Computed values

Zr4Ga3Ge (Imm2) was studied in r²SCAN, where its volume equals 19.1 Å³ per atom.

Within HSE, AgCdGaSe3 (I-42d) is found to have a calculated energy gap of 1.26 eV.

Mg2ZrRh3 intermetallic (P-3m1) was studied in r²SCAN (remark: 58% if the elements aren't told apart), where its proportion of the equilibrium particle surface occupied by the dominant facet type equals 30 %.

Within r²SCAN, Sc8In7IrF48 (scandium indium iridium fluoride) (R-3) is found to have a total magnetic moment per atom of 0.00 μB/atom.

Within r²SCAN, the (10-12) CdAs2O6 surface (P-31m) is found to have an E_ads(H2O) on a metal or metalloid ion of -1.07 eV, an E_ads(CO) on a metal or metalloid ion of -0.52 eV and a cation-site adsorption energy of CO relative to that of H2O of 0.55 eV.

In2SnSe4 (indium tin selenide) (Cc) was studied in r²SCAN+rVV10, where its ρ equals 5.44 g cm⁻³, its signed distance to the hull of all other phases (positive above) equals 29 meV per atom and its cohesive energy of the solid equals 3.38 eV/atom.

HfNbSi (hafnium niobium silicide) (P4/nmm) was studied in r²SCAN, where its shear modulus equals 52 GPa and its modulus of elasticity in tension equals 141 GPa.

Within HSE, Tl2TiGe3O9 (P63/m) is found to have a volume of 14.8 Å³ per atom. In the lab, it shows a volume of 14.48 Å³/atom (diffraction).

Within r²SCAN, LiCu2F5 (lithium copper fluoride) (C2/c) is found to have a ⟨γ⟩_Wulff of 0.41 J m⁻², a proportion of the equilibrium particle surface occupied by the dominant facet type of 39 %, an equilibrium morphology flatness of 1.06, an elongation of the Wulff shape of 1.08, a particle sphericity from the Wulff construction of 0.93 and a ΔE_f (5 nm particle) of -2.080 eV/atom.

Within r²SCAN, LaYSe3 (Cmcm) is found to have a ρ of 5.57 g cm⁻³, a signed distance to the hull of all other phases (positive above) of -1 meV per atom and a cohesive energy of the solid of 5.41 eV/atom.

Ru(Bi) in BiInS3 (bismuth indium sulfide) (P21/m) was studied in the study of a defect in HSE06 (with r²SCAN+rVV10's lattice and size correction), where its HSE06 donor ionization energy equals 1.49 eV, its defect acceptor ionization energy E_A − E_V calculated with HSE06 equals 1.15 eV and its deepest defect energy level above the VBM or below the CBM, whichever is closer (DFT-HSE06) equals 0.85 eV.

CuBe2AlTe4 (I-42m) was studied in r²SCAN+rVV10, where its shear modulus equals 34 GPa and its modulus of elasticity in tension equals 85 GPa.

The (20-1) surface plane of TiTaMo intermetallic (C2/m) was studied in r²SCAN+rVV10, where its surface formation energy equals 2.74 J m⁻².

AgCuCdSiTe4 (I-4) was studied in r²SCAN, where its total magnetic moment per atom equals 0.00 μB/atom.

Fe3AlSi2 (P-3m1) was studied in r²SCAN, where its bulk modulus B equals 252 GPa.

Within HSE, CaGeN2 (Pbca) is found to have a total magnetic moment per atom of 0.00 μB/atom.

Within r²SCAN+rVV10, SrGe3 (strontium germanide) (I4/mmm) is found to have an elongation of the Wulff shape of 1.17, an equilibrium morphology flatness of 1, a proportion of the equilibrium particle surface occupied by the dominant facet type of 27 %, a ⟨γ⟩_Wulff of 0.766 J m⁻², a ΔE_f (5 nm particle) of -0.184 eV/atom and a particle sphericity from the Wulff construction of 0.97.

MnFe3Si4 (R3) was studied in GGA-PBEsol, where its bulk modulus B equals 238 GPa.

Within r²SCAN, Hf3SiN (Cmcm) is found to have an elongation of the Wulff shape of 1.18, an equilibrium morphology flatness of 1.03, a proportion of the equilibrium particle surface occupied by the dominant facet type of 52 %, a ⟨γ⟩_Wulff of 2.055 J m⁻², a ΔE_f (5 nm particle) of -0.978 eV/atom and a particle sphericity from the Wulff construction of 0.91.

Within HSE, K4SiO4 (P21/c) is found to have a calculated energy gap of 4.79 eV.

Ga27As26N (P1) was studied in the study of doping limits (r²SCAN, against HSE06's band edges), where its n-type doping limit below the conduction band minimum equals 0.01 eV, its p-type Fermi-level pinning energy above the valence-band maximum equals -0.54 eV and its doping limit (lesser of n-type and p-type) equals -0.54 eV.

Within r²SCAN, against HSE06's band edges, Bi(Sn) in ZrSnO4 (zirconium tin oxide) (Cmmm) is found to have a donor level below the CBM of 1.77 eV, an acceptor transition level relative to the valence band maximum of 2.13 eV and an ionisation energy of the defect's deepest level with respect to the closer band edge of 1.77 eV.

the (311) AsTe surface (Fm-3m) was studied in r²SCAN+rVV10, where its work function equals 4.42 eV.

Within HSE, Ba2ErBiO6 (barium erbium bismuth oxide) (C2/m) (remark: 4f levels left out) is found to have a calculated energy gap of 3.83 eV.